Compound  Space group  Case  Method  Result  lab value
Cu3AsS4  Pmn2_1  -  HSE06  theoretical maximum bandgap in the neighbourhood of the Fermi energy 1.033 eV; theoretical occupied-unoccupied gap 0.976 eV  band gap 1.24 eV
In3Ga3P5As  Pm  Si_Ga center (site 1 of 3), 1 in 6  r2SCAN  unit cell dimension a 7.010 angstrom; lattice parameter b 4.047 angstrom; cell parameter along the c axis 9.876 angstrom; ⟨d_NN⟩ (dopant site, 4-fold coordination) 2.356 angstrom; ΔV_atom/V_atom -0.063 %  -